Computed values

[r2SCAN] YCu₂Er intermetallic (Fm3̄m): volume per atom = 20.3 Å³/atom
[PBE] MgCd₂ZnTe₄ (magnesium cadmium zinc telluride) (I4̄): volume per atom = 34.4 Å³/atom
[PET-OMat-S (machine-learned potential)] TiTaCo₆ intermetallic (P4/mmm): volume per atom = 11.7 Å³/atom
[PET-MAD-S 1.6 (machine-learned potential)] orthorhombic nickel germanide: volume per atom = 13.3 Å³/atom; vs measured: volume = 13.40 Å³/atom (diffraction)
[rev-vdW-DF2] BrCoS (Pmmn): volume per atom = 19.5 Å³/atom
[PBE] GeS₃Sc₂Se (Imm2): volume per atom = 21.8 Å³/atom
[PBEsol] KAg₃Se₂ (potassium silver selenide) (C2/m): volume per atom = 23.0 Å³/atom; vs measured: volume = 23.98 Å³/atom (diffraction)
[PET-OMAD-S (machine-learned potential)] Hg₂SeTe (P4̄m2): volume per atom = 31.7 Å³/atom
[SevenNet-l3i5+D3(BJ) (machine-learned potential)] FH₄P (P6₃mc): volume per atom = 19.6 Å³/atom
[PBEsol] monoclinic gallium(III) oxide: volume per atom = 10.5 Å³/atom; vs measured: volume = 10.44 Å³/atom (273 K, diffraction)
[r2SCAN] Hg3ZnS2Se2 (Pmm2): volume per atom = 26.0 Å³/atom
[LDA] c-boron nitride: volume per atom = 5.8 Å³/atom; vs measured: volume = 5.91 Å³/atom (diffraction)